We ran HSE06+D3 on CuI (space group #62) and found that its volume is 25.5 Å³ per atom. In experiments on CuI (F-43m), the volume is 27.74 Å³/atom (diffraction).
When GaAlS3 (space group Cmc21) is calculated with HSE06+D3, the calculated band gap is 3.40 eV.
We ran PBE on LuIr3 (space group #221) and found that its volume is 16.2 Å³ per atom.
We ran the study of doping limits (r²SCAN, against HSE06's band edges) on Ca2Mg3ZnN4 (space group #164) and found that its p-type doping limit above the valence-band top is 0.25 eV and its n-type doping limit below the conduction-band bottom is 0.58 eV.
We ran PBE on SrNbB4 (space group #191) and found that its density is 5.52 g/cm³, its energy above competing phases is 155 meV/atom, its cohesive energy is 5.99 eV/atom and its states at Fermi level is 0.31 per eV per atom.
We ran r2SCAN on MgAl2GeAs4 (space group #82) and found that its net moment is 0.00 μB per atom.
When ⅔ CH3 + ⅓ H on Ge(111) at +0.5% strain is calculated with VASP (PBE), the grafting energy is 0.323 eV per site.
We ran our DFT code (PBEsol) on In2O3: In2O3 with 3 O removed, in charge state +2, structure 119430 and found that its energy from the start is 0.14 eV.
When MgPtSi (space group #62) is calculated with r2SCAN, the density is 8.58 g/cm³, the energy above competing phases is 5 meV/atom, the cohesive energy is 4.79 eV/atom and the states at Fermi level is 0.28 per eV per atom.
When TlScO2 (space group R-3m) is calculated with r²SCAN+rVV10, the volume is 14.4 Å³ per atom.
When rhombohedral KNbO3 (space group #160) is calculated with HSE06, the calculated band gap is 3.68 eV.
We ran r2SCAN on LiZnVO4 (space group R3) and found that its energy of formation is -2.33 eV per atom.